{"formula": "La2In2O4I3Br", "sg": "I4mm", "xc": "GW (G0W0@HSE06)", "calculated E_g (direct) [eV]": 2.068}
{"formula": "lanthanum tantalate", "sg": "Cmc21", "case": "-3% uniaxial strain along [100]", "xc": "optB88-vdW", "calculated E_g (direct) [eV]": 3.849}
{"formula": "Ba2SnGeO6", "sg": "P4/mmm", "case": "+2.4% biaxial strain in the (001) plane, other dimensions held", "xc": "rSCAN", "calculated E_g (direct) [eV]": 0.536}
{"formula": "C6H6N2O4S", "sg": "Cc", "xc": "M06-HF", "calculated E_g (direct) [eV]": 9.534}
{"formula": "zirconium nitride iodide", "case": "isolated sheet", "xc": "PBEsol+U", "calculated E_g (direct) [eV]": 1.774}
{"formula": "ordered Sr0.5Ca0.5F2", "sg": "Cmcm", "xc": "SOGGA", "calculated E_g (direct) [eV]": 5.418}
{"formula": "ZrSnS2Se2", "sg": "P-3m1", "case": "on the lattice of TiSnS2Se2", "xc": "LDA", "remark": "doubtful: the gap is so narrow that the bands may be crossed or inverted", "calculated E_g (direct) [eV]": 0.841}
{"formula": "Ag3AsS4", "sg": "Pmn21", "case": "+4.5% shear strain between [100] and [010]", "xc": "r2SCAN", "remark": "doubtful: the cell may not be fully relaxed", "calculated E_g (direct) [eV]": 0.853}
{"formula": "cubic Ba2BiTaO6", "sg": "Fm-3m", "case": "at 5 GPa", "xc": "N12-SX", "calculated E_g (direct) [eV]": 3.799, "measured": "Ba2BiTaO6 (R-3): band gap = 3.2 eV (film, 40 nm, optical absorption)"}
{"formula": "ordered W0.5Mo0.5O3", "sg": "R3m", "case": "-1.5% biaxial strain in the (0001) plane", "xc": "HSE06", "calculated E_g (direct) [eV]": 3.330, "energy difference ΔE with respect to the unstrained lattice [meV/atom]": 5.180, "average in-plane stress (σ_xx + σ_yy)/2 (tensile > 0) [GPa]": -3.792}
{"formula": "In4GaN5", "sg": "I-4", "case": "-1.2% biaxial strain in the (001) plane", "xc": "HSE06", "calculated E_g (direct) [eV]": 0.896, "energy difference ΔE with respect to the unstrained lattice [meV/atom]": 2.292, "average in-plane stress (σ_xx + σ_yy)/2 (tensile > 0) [GPa]": -2.129, "measured": "Ga0.2In0.8N (alloy, P63mc): band gap = 0.98 eV (film, 10 K, photoluminescence)"}
{"formula": "C18H10Cl2O2S2", "sg": "P-1", "case": "at 1 GPa", "xc": "r2SCAN+D3(BJ)", "calculated E_g (direct) [eV]": 1.384, "measured": "C18H10Cl2O2S2 (P-1) at ambient pressure: optical gap = 2.08 eV (295 K, optical spectroscopy)"}
{"formula": "Ga4AlAs2Sb3", "sg": "Imm2", "case": "+2% biaxial strain in the (100) plane", "xc": "HSE06", "calculated E_g (direct) [eV]": 0.544, "energy difference ΔE with respect to the unstrained lattice [meV/atom]": 8.404, "average in-plane stress (σ_xx + σ_yy)/2 (tensile > 0) [GPa]": 2.554}
{"formula": "Ca2TeSO8", "sg": "P-4m2", "xc": "PBEsol", "calculated E_g (direct) [eV]": 3.094}
{"formula": "Na2ZnSnSe4", "sg": "I-42m", "case": "at 2 GPa", "xc": "GW (G0W0@r2SCAN)", "calculated E_g (direct) [eV]": 3.147}
{"formula": "Ag2C2N2TeSe", "sg": "P3m1", "xc": "SCAN0", "calculated E_g (direct) [eV]": 3.014}